{"formula": "CuAg", "sg": "Pmma", "xc": "EAM (force field)", "bulk elastic modulus [GPa]": 114}
{"formula": "MgSc2GeO6", "sg": "R3", "xc": "DSH", "calculated direct gap E_g,dir [eV]": 7.406}
{"formula": "TaNb2S3Se3", "sg": "P3m1, no. 156", "xc": "optB88-vdW", "remark": "doubtful: it includes the strain energy of another functional's geometry", "ΔH_f [eV per atom]": -1.1}
{"formula": "Hf2TaCoSi4", "sg": "Pmm2, no. 25", "xc": "GGA-PBEsol", "cell volume per atom [Å³/atom]": 15}
{"formula": "TaCr2C2", "sg": "R-3m, no. 166", "xc": "LDA", "DOS near E_F (about ±0.2 eV) [states/eV per atom]": 0.948}
{"formula": "LiBi2NbO6", "sg": "R3, no. 146", "xc": "HSE06", "calculated direct gap E_g,dir [eV]": 4.464, "hole effective mass (harmonic mean over directions) [m_0]": 2.362}
{"formula": "Ir3Au", "sg": "I4/mmm, no. 139", "xc": "RPA@r2SCAN", "ΔH_f [eV per atom]": 0.3}
{"formula": "VWB4", "sg": "Pmma, no. 51", "xc": "HSE12s", "calculated E_g [eV]": 0.0}
{"formula": "Mg2Mn4Se4TeS", "sg": "Cm", "xc": "PET-OMat-S (machine-learned potential)", "Voigt–Reuss–Hill shear modulus [GPa]": 13.99, "Hill-averaged Young's modulus [GPa]": 38.17, "Voigt-Reuss-Hill Poisson ratio ν_VRH": 0.364, "longitudinal sound velocity v_l (polycrystalline) [km s⁻¹]": 4.111, "polycrystalline shear wave velocity [km s⁻¹]": 1.900, "Debye temperature Θ_D from the average sound velocity [K]": 213.6}
{"formula": "ScFe2Ga4", "sg": "I4/mmm, no. 139", "case": "at p = 4 GPa", "xc": "PBEsol+DMFT", "largest lasting magnetic moment of any d shell in the paramagnetic regime [Bohr magnetons]": 1.223, "largest instantaneous d-electron local moment [Bohr magnetons]": 2.043, "m*/m_band": 2.997}
{"formula": "MgTa2S4", "sg": "Imm2, no. 44", "case": "at p = 4 GPa", "xc": "B3PW91", "calculated direct gap E_g,dir [eV]": 1.402}
{"formula": "ScTi4Mg5", "sg": "P4/mmm, no. 123", "xc": "GGA-PBEsol", "spin polarization P close to the Fermi level [%]": -5.60}
{"formula": "Tl2PbBr4", "sg": "C2/m", "xc": "GGA-PBEsol", "electron band mass [m_0]": 0.26}
{"formula": "VMo3Au2", "sg": "P1, no. 1", "xc": "PET-MAD-S 1.6 (machine-learned potential)", "remark": "without LO-TO splitting", "highest Γ-point phonon frequency [cm^-1]": 273}
{"formula": "TaWN2", "sg": "P-6m2, no. 187", "xc": "optB88-vdW", "lowest Γ-point phonon frequency excluding acoustic modes (imaginary reported as negative) [cm^-1]": 119.5}
{"formula": "Mo3Pt5", "sg": "P4/mmm", "xc": "PBEsol+DMFT", "largest lasting magnetic moment of any d shell in the paramagnetic regime [Bohr magnetons]": 0.163, "largest instantaneous d-electron local moment [Bohr magnetons]": 1.774, "m*/m_band": 1.085}
{"formula": "Pt2ZnGa2", "sg": "P-3m1, no. 164", "xc": "LDA", "c33 [GPa]": 295.9, "c44 [GPa]": 44.75, "Voigt-Reuss-Hill Poisson ratio ν_VRH": 0.362, "longitudinal sound velocity v_l (polycrystalline) [km s⁻¹]": 4.316, "polycrystalline shear wave velocity [km s⁻¹]": 2.008, "Debye temperature Θ_D from the average sound velocity [K]": 269.1}
{"formula": "Ba2CaMnO6", "sg": "Fm-3m", "xc": "LAK", "net magnetization [μB per atom]": 0.3}
{"formula": "TaCoCu4", "sg": "F-43m", "xc": "MACE-MPA-0 (machine-learned potential)", "cell volume per atom [Å³/atom]": 12}
{"formula": "MnCo2Sn", "sg": "Fm-3m", "case": "+3% uniaxial strain along [110]", "xc": "PET-OMat-S (machine-learned potential)", "cell volume per atom [Å³/atom]": 14, "expt.": "unstrained MnCo2Sn (Fm-3m): volume 13.57 Å³/atom (diffraction)"}
{"formula": "MnGeTe3", "sg": "R-3, no. 148", "case": "ferromagnetic", "xc": "rev-vdW-DF2", "a [Å]": 6.887, "lattice constant c [Å]": 19.75, "ρ_calc [g/cm³]": 6.270, "⟨d_NN⟩ [Å]": 2.630}
{"formula": "Si2C3", "sg": "C2/m", "case": "+2% uniaxial strain along [100], other dimensions held", "xc": "TASK", "hole effective mass (harmonic mean over directions) [m_0]": 0.387}
{"formula": "HfSi3C4", "sg": "P-43m, no. 215", "case": "ordered Imm2 structure with 50% unlike-atom pairs", "xc": "GGA-PBEsol", "Voigt-Reuss-Hill Poisson ratio ν_VRH": 0.300, "longitudinal sound velocity v_l (polycrystalline) [km s⁻¹]": 7.544, "polycrystalline shear wave velocity [km s⁻¹]": 4.032, "Debye temperature Θ_D from the average sound velocity [K]": 591.8}
{"formula": "B8 MgTe", "case": "ε_biax = +1.5% in the (0001) plane", "xc": "GGA-PBEsol", "electron band mass [m_0]": 0.28}